First-principles data

Calculations on AlGaN6Sc4 (No. 38) with DSH yield a calculated VBM–CBM gap of 1.92 eV.
With HSE06+D3(BJ), we obtain for ordered W0.75Mo0.25S1.25Se0.75 (No. 156) (uniaxially strained by -0.8% along [11-20]) a calculated VBM–CBM gap of 0.93 eV.
With r2SCAN-L, we obtain for MnZnGe (P4/nmm) (remark: not the ground state) a calculated VBM–CBM gap of 0.00 eV.
With vdW-DF-cx, we obtain for 3R-AlCuO2 a calculated VBM–CBM gap of 1.97 eV.
Calculations on AsCdLi (No. 166) with rev-vdW-DF2 yield a calculated VBM–CBM gap of 0.00 eV.
With DD-RSH-CAM, we obtain for Ag2Cl6InTl (No. 148) a calculated VBM–CBM gap of 5.50 eV.
Calculations on YCuTe2O8 (P-1) with HSE06 yield a calculated VBM–CBM gap of 0.00 eV.
With GW (G0W0@r2SCAN), we obtain for WZ InP (-4.5% equibiaxial strain in (10-10)) a calculated VBM–CBM gap of 1.36 eV. When InP (P63mc) is measured, the band gap is 1.42 eV (nanostructure, 300 K, photoluminescence).
With HSE06, we obtain for BaS3Zr (No. 167) a calculated VBM–CBM gap of 1.73 eV. Experimentally, BaS3Zr (perovskite, Pnma) has a band gap of 1.73 eV (direct, UV-Vis and photoluminescence).
With PBEsol, we obtain for RbScTe2 (R-3m) a calculated VBM–CBM gap of 0.71 eV.
With evGW0@r2SCAN, we obtain for O4Sn2Ti (No. 164) a calculated VBM–CBM gap of 2.78 eV. In experiments on O4Sn2Ti (P42/mbc), the optical gap is 1.5 eV (roughly, the onset of the photovoltage, at an unstated temperature, by surface photovoltage spectroscopy, on a powder).
Calculations on Br6Cs2Po (No. 225) with HISS yield a calculated VBM–CBM gap of 3.55 eV.
Calculations on AlAs (+0.5% equibiaxial strain in (111)) with DD-r2SCANH yield a calculated VBM–CBM gap of 2.26 eV. In the lab, unstrained AlAs (F-43m) shows a band gap of 2.2 eV (298 K).
Calculations on OSn (No. 31) (strained +1.2% in shear between [100] and [001]) with r2SCAN+rVV10 yield a calculated VBM–CBM gap of 1.66 eV. In experiments on unstrained OSn (P4/nmm), the band gap is 0.7 eV.
With HISS, we obtain for As6CuPdZr4 (No. 121) a calculated VBM–CBM gap of 0.00 eV.
With DD-r2SCANH, we obtain for CdHfO3 (No. 63) a calculated VBM–CBM gap of 5.02 eV.
Calculations on Al5As4In2P3 (No. 160) (uniaxially strained by -4.5% along [0001]) with r²SCAN yield a calculated VBM–CBM gap of 1.40 eV.
With TPSSh, we obtain for In2GaAl2As5 (I-4m2) a calculated VBM–CBM gap of 1.21 eV.
With PBEsol, we obtain for Ag4AsBiK2 (No. 25) a calculated VBM–CBM gap of 0.00 eV.
Calculations on AgGa2LaZn (No. 22) with GAM yield a calculated VBM–CBM gap of 0.00 eV.
Calculations on La2O6ScY (No. 146) with HISS yield a calculated VBM–CBM gap of 6.37 eV.
Calculations on Ge2O3 (No. 14) with ωB97X yield a calculated VBM–CBM gap of 7.99 eV.
Calculations on ordered Hg0.75Zn0.25Se0.25Te0.75 (No. 25) ((001) plane strained biaxially by +2.4%, remaining dimensions unchanged) with r²SCAN yield a calculated VBM–CBM gap of 0.00 eV.
Calculations on ordered AgNiAs0.5P0.5 (No. 99) with HSE06 yield a calculated VBM–CBM gap of 0.00 eV.
Calculations on BeGaAlSe4 (I-4) (-0.8% biaxial strain in the (001) plane) with PBEsol yield a calculated VBM–CBM gap of 1.82 eV.
With r²SCAN, we obtain for HfS2Se2Sn (No. 5) a calculated VBM–CBM gap of 0.64 eV.
Calculations on F5P (No. 194) with HSE06+D3 yield a calculated VBM–CBM gap of 10.02 eV.
Calculations on BiGaO3 (Cm) with HSE06 yield a calculated VBM–CBM gap of 3.47 eV.
Calculations on Zn5S4Te (P3m1) with MGGAC yield a calculated VBM–CBM gap of 1.21 eV.
With OFR2, we obtain for HfZn (No. 123) a calculated VBM–CBM gap of 0.00 eV.
With DD-r2SCANH, we obtain for ordered Si0.5Ge0.5 (No. 187) a calculated VBM–CBM gap of 0.99 eV. When Si0.5Ge0.5 (alloy, amorphous) is measured, the optical gap is 1.43 eV (film, hydrogenated a-Si,Ge:H, about 50 at.% Ge, magnetron sputtered, Tauc plot).
Calculations on ordered Mg0.5Cd0.25Zn0.25Se0.5S0.5 (No. 5) with r2SCAN+D3(BJ)-ATM yield a calculated VBM–CBM gap of 2.58 eV.